First-principles data

When pyrite-type GeO₂ is calculated with HISS, the computed E_g is 4.7 eV. In experiments on GeO2 (rutile, P42/mnm), the band gap is 4.68 eV (10 K, optical absorption). When Lu3GaC2F4 [Cm] is calculated with DFT-PBEsol (remark: without LO-TO splitting), the highest Γ-point phonon frequency is 679 1/cm. We ran DFT-PBEsol on tetragonal ZnBe₄Se₅ [I4̄m2] and found that its θ_D^el is 402.2 K. We ran rVV10 on orthorhombic Br₃F [Cmc2₁] and found that its conduction-band effective mass is 0.52 mₑ. When tetragonal ordered Ba₀.₅Sr₁.₅Zn [P4mm] is calculated with DFT-PBEsol, the a is 3.927 Å, the cell length c is 14.20 Å, the density is 4.026 g/cm³ and the mean NN distance is 3.333 Å. When weberite-type TaLa₃O₇ (uniaxial strain ∥ [010]: -3%, transverse dimensions constant) is calculated with DFT (r2SCAN), the strain energy E_s is 7.848 meV atom⁻¹ and the uniaxial normal stress (compression negative) is -5.743 GPa. When triclinic Au₂InAsSe₄ [P1] is calculated with DFT-PBEsol (remark: doubtful), the mean high-frequency relative permittivity is 12.02 and the n_∞ (orientational average) is 3.467. We ran DFT (r2SCAN) on Mg3Sr3As4P2 [P-62m] (remark: doubtful: the cells may differ in a second way, such as a distortion that only some of them made, so their differences needn't come from the stated change) and found that its average DOS within approximately ±0.4 eV of the Fermi level is 0.158 states/eV per atom. We ran DFT (r2SCAN) on PtCoO2 [R-3m] (at 15 GPa) and found that its atomic volume is 10 Å³/atom. We ran rSCAN on tetragonal ZnAgY₄ [P4/mmm] and found that its average DOS within approximately ±0.2 eV of the Fermi level is 1.304 states/eV per atom. We ran vdW-DF-C09 on K2S [Fm-3m] and found that its ΔE_f is -1.3 eV per atom. Experimentally, it has a formation enthalpy of -376 kJ/mol, or -1.3 eV/atom (298 K). We ran DFT (LDA) on triclinic PbCuAsO₄ [P1̄] (+1.5% biaxial strain parallel to (001), zero out-of-plane strain) and found that its computed E_g is 1.9 eV. When hexagonal Zn₄MgSr [P6/mmm] is calculated with DFT-PBEsol, the atomic volume is 20 Å³/atom. We ran PET-OMat-S (machine-learned potential) on tetragonal AlInMgSe₄ [I4̄] and found that its ΔE_f is -0.9 eV per atom. When CaGa3Al [I4mm] is calculated with DFT-PBEsol, the ρλ along the c-axis is 53.57 10⁻¹⁶ Ω m². When trigonal TiV₂SiC₄ [P3m1] ([0001] axis strained uniaxially by +1.5%) is calculated with DFT-PBEsol, the computed E_g is 0.0 eV. We ran evGW@r2SCAN on cubic ordered Ge₀.₆₂₅Si₀.₃₇₅ [P4̄3m] and found that its computed E_g (direct) is 1.112 eV. We ran HSE03 on tetragonal Ir₂LaB₂N [I4/mmm] ([001] axis strained uniaxially by -0.8%) and found that its lowest Γ-point phonon frequency excluding acoustic modes (imaginary reported as negative) is 104.7 1/cm. We ran HSEsol on orthorhombic RhPtYLa [Amm2] and found that its average DOS within approximately ±0.2 eV of the Fermi level is 0.478 states/eV per atom and its mean Fermi velocity ⟨v_F⟩ is 5.098 10⁵ m/s. When LaRhIn2 [Cmcm] is calculated with r2SCAN+SOC, the computed E_g is 0.0 eV. When Al2In2N2PAs [Pmm2] (+2% biaxial strain in the (100) plane, other dimensions held) is calculated with DFT (r2SCAN) (remark: without LO-TO splitting), the highest Γ-point phonon frequency is 519 1/cm. When CrVO4-type GaPO4 [Cmcm] is calculated with DFT (r2SCAN), the θ_D^el is 658.8 K. When LaAsO3 [R3m] is calculated with hybrid DFT (HSE06) (remark: doubtful), the m_h* (harmonic average over directions) is 7.798 mₑ. When monoclinic Al₂Ga₃InSb₆ [Cm] is calculated with r2SCAN+SOC (remark: doubtful: it includes the strain energy of another functional's geometry), the ΔE_f is -0.2 eV per atom. We ran r2SCAN+rVV10 on MnGe2SeTe2 [P3m1] (remark: not the ground state) and found that its largest atomic spin magnetic moment is 4.493 Bohr magnetons. When tetragonal ZrSc₃Sb₂ [P4̄m2] is calculated with PET-MAD-S 1.6 (machine-learned potential), the elastic constant C44 is 37.31 GPa, the Voigt-Reuss-Hill Poisson ratio ν_VRH is 0.284, the longitudinal wave velocity of the polycrystalline aggregate is 4.702 km/s, the polycrystalline transverse sound velocity is 2.581 km/s and the θ_D^el is 299.6 K. When BaFBr [Pnma] is calculated with DFT (r2SCAN), the lowest Γ-point phonon frequency excluding acoustic modes (imaginary reported as negative) is 17.87 1/cm, the mean high-frequency relative permittivity is 2.597 and the n_∞ (orientational average) is 1.612. In the lab, BaFBr (P4/nmm) shows a refractive index of 1.738 (powder, at 589 nm, in the basal plane, grain immersion in white light). We ran PET-MAD-S 1.6 (machine-learned potential) on monoclinic BiHg₃ClI₂ [Pm] (remark: without LO-TO splitting) and found that its highest Γ-point phonon frequency is 178 1/cm. When monoclinic Cd₂Si₂Bi₃Sb [C2] is calculated with DFT-PBEsol (remark: without LO-TO splitting), the highest Γ-point phonon frequency is 304 1/cm. When BaZrO3 [R-3c] is calculated with DFT (r2SCAN) (remark: doubtful), the highest Γ-point phonon frequency of the simulation cell is 800.5 1/cm. We ran HISS on monoclinic GaAl₂In₃P₆ [C2/m] and found that its average DOS within approximately ±0.4 eV of the Fermi level is 0.294 states/eV per atom. When monoclinic CuRbSeTe₂ [C2/c] is calculated with DFT-PBEsol, the lowest Γ-point phonon frequency excluding acoustic modes (imaginary reported as negative) is 26.54 1/cm.